{"formula": "PtPdSe4", "sg": "C2/m, #12", "case": "freestanding sheet, 1L", "xc": "HSE06+BSE", "Eb^exc of the direct-exciton ground state [eV]": 0.422, "first bright exciton energy EX [eV]": 1.025}
{"formula": "FeCo7", "sg": "Fm-3m, #225", "case": "neutral Fe monovacancy, 32-atom supercell", "xc": "DFT-r2SCAN", "density of states within about 0.4 eV of the Fermi energy [states/eV per atom]": 0.728, "spin polarization near the Fermi level [%]": -66.49, "cell spin magnetic moment [μ_B]": 59.57, "highest spin magnetic moment among all atomic sites [μ_B]": 2.957}
{"formula": "rock-salt hafnium nitride", "case": "Hf-site Rh, substitution level 1/16", "xc": "DFT-PBEsol", "density of states within about 0.4 eV of the Fermi energy [states/eV per atom]": 0.367, "spin polarization near the Fermi level [%]": -6.17, "cell spin magnetic moment [μ_B]": 1.639, "highest spin magnetic moment among all atomic sites [μ_B]": 1.047}
{"formula": "MgVO3", "sg": "Cmcm, #63", "case": "Mg-site Nb, substitution level 1/6", "xc": "DFT-PBEsol", "theoretical highest occupied to lowest unoccupied eigenvalue gap [eV]": 0.254}
{"formula": "Y6In2N(111) slab", "sg": "Fm-3m, #225", "case": "11.1 Å slab", "xc": "r²SCAN+D3(BJ)-ATM", "electron work function [eV]": 3.57}
{"formula": "AgH4WNS4", "sg": "I-4, #82", "case": "N-site As, substitution level 1/4", "xc": "rev-vdW-DF2", "median optical excitation energy [eV]": 4.531}
{"formula": "α-PbO2-type GeO2", "sg": "Pbcn", "xc": "DFT-PBEsol", "bulk modulus K [GPa]": 240, "observed": "bulk modulus 256 GPa (powder, diamond-anvil X-ray diffraction)"}
{"formula": "K2Li2ZrTe4", "sg": "C2, #5", "case": "Zr-site Hf, substitution level 1/4", "xc": "DD-RSH-CAM", "theoretical maximum gap around the Fermi energy [eV]": 2.995, "theoretical highest occupied to lowest unoccupied eigenvalue gap [eV]": 2.995}
{"formula": "Ca3In3Sn2", "sg": "Cmcm", "case": "(110) surface, 8.7 Å film", "xc": "HISS", "remark": "doubtful: it includes the strain energy of another functional's geometry", "surface formation energy [J/m²]": 0.74}
{"formula": "Cu2ZnI4", "sg": "I-42m", "case": "neutral I-on-Cu antisite, 35-atom cell", "xc": "DFT-r2SCAN", "average outward movement of the atoms coordinating the defect site [Å]": 0.444, "maximum displacement of a host atom from its unrelaxed position [Å]": 0.869}
{"formula": "CoPd4Al5", "sg": "P4/mmm, #123", "xc": "DFT-HSE06", "theoretical Eg [eV]": 0.00}
{"formula": "Mg2Co3Ga", "sg": "R-3m", "case": "neutral Mg-on-Ga antisite, 24-atom cell, from the pure elements", "xc": "AM05", "remark": "doubtful: it includes the strain energy of another functional's geometry", "defect formation energy [eV]": 1.48}
{"formula": "Ti2WCu", "sg": "P4/mmm", "xc": "r²SCAN+D3(BJ)-ATM", "density of states within about 0.4 eV of the Fermi energy [states/eV per atom]": 0.938}
{"formula": "palmierite-type Ba3Nb2O8", "sg": "R-3m", "xc": "optPBE-vdW", "theoretical maximum gap around the Fermi energy [eV]": 4.684, "theoretical highest occupied to lowest unoccupied eigenvalue gap [eV]": 4.684}
{"formula": "WMo(100) slab", "sg": "P4/nmm, #129", "case": "11.1 Å slab", "xc": "optB86b-vdW", "remark": "doubtful", "density of states within about 0.2 eV of the Fermi energy [states/eV per atom]": 0.770}
{"formula": "CsNaTiO3", "sg": "Cmcm", "case": "Ga substituting for Ti, 1 in 8", "xc": "GW (G0W0@r²SCAN)", "theoretical maximum gap around the Fermi energy [eV]": 4.156, "theoretical highest occupied to lowest unoccupied eigenvalue gap [eV]": 1.698}
{"formula": "ScVF6", "sg": "Fm-3m", "case": "neutral Sc-on-V antisite, 32-atom cell", "xc": "r²SCAN+rVV10", "remark": "doubtful: the cells may be in different spin or electronic states, so their differences needn't come from the stated change", "density of states within about 0.4 eV of the Fermi energy [states/eV per atom]": 0.306}
{"formula": "HfTi3Mn2", "sg": "P4/mmm, #123", "xc": "PET-OMat-S (machine-learned potential)", "lowest zone-centre optic mode frequency (negative when imaginary) [cm-1]": 56.45}
{"formula": "SrBiAs", "sg": "Cmcm", "case": "neutral Sr vacancy, 30-atom cell", "xc": "DFT-r2SCAN", "average outward movement of the atoms coordinating the defect site [Å]": -0.030, "maximum displacement of a host atom from its unrelaxed position [Å]": 0.320}
{"formula": "LiFeO3", "sg": "R-3, #148", "case": "Fe-site Co, substitution level 1/8", "xc": "DFT-r2SCAN", "substitution energy E_sub [eV]": 1.64}
{"formula": "silver aluminum selenide(11-20) slab", "sg": "P3m1, #156", "case": "5.6 Å slab", "xc": "SevenNet-0 (machine-learned potential)", "surface formation energy [J/m²]": 0.24}
{"formula": "potassium cuprate(III)", "sg": "Cmcm, #63", "case": "(100) surface plane, 6.7 Å slab", "xc": "DFT-HSE06", "surface formation energy [J/m²]": 0.26}
{"formula": "Sn6Te7S2", "sg": "P1, #1", "xc": "r²SCAN+rVV10", "mean atomic volume [A^3/atom]": 30.1}
{"formula": "Pd3Cu4", "sg": "R-3, #148", "case": "Cu-site Ag (next to 8 Cu), substitution level 1/16", "xc": "GAM", "substitution energy E_sub [eV]": 0.08}
{"formula": "ZrSnS4", "sg": "Pmc21", "case": "sheet, 1 layer", "xc": "r²SCAN+D3(BJ)", "valence band maximum below the vacuum level [eV]": 6.92}
{"formula": "Ti6GaN", "case": "(11-20) slab, roughly 12 angstroms thick, using the ordered phase's crystallographic axes, outermost titanium atoms replaced by hafnium", "xc": "DFT-HSE06", "density of states within about 0.2 eV of the Fermi energy [states/eV per atom]": 0.619}
{"formula": "Ba2UNiO6", "sg": "Fm-3m, #225", "xc": "DFT-r2SCAN", "mean atomic volume [A^3/atom]": 14.5}
{"formula": "Ba2Sn3O8(110) slab", "sg": "C2/m, #12", "case": "11.4 Å slab", "xc": "rigid-ion Morse (force field)", "surface formation energy [J/m²]": 1.11}
{"formula": "Hf2Zr7", "sg": "P-62m", "case": "Nb substituting for Hf, 1 in 6", "xc": "DFT-PBEsol", "density of states within about 0.4 eV of the Fermi energy [states/eV per atom]": 1.170}
{"formula": "Ni3Cu(100) slab", "sg": "Imm2, #44", "case": "6.1 Å slab", "xc": "DFT-r2SCAN", "magnetic moment [μB per atom]": 0.53}
{"formula": "Ti3Zn2O", "sg": "P4132, #213", "case": "Zn-site Ga, substitution level 1/8", "xc": "DFT-r2SCAN", "substitution energy E_sub [eV]": -0.73}
{"formula": "MgZnO2", "sg": "Pmmn", "case": "(100) surface, 6.0 Å film", "xc": "DFT-HSE06", "conduction band minimum below the vacuum level [eV]": 3.40}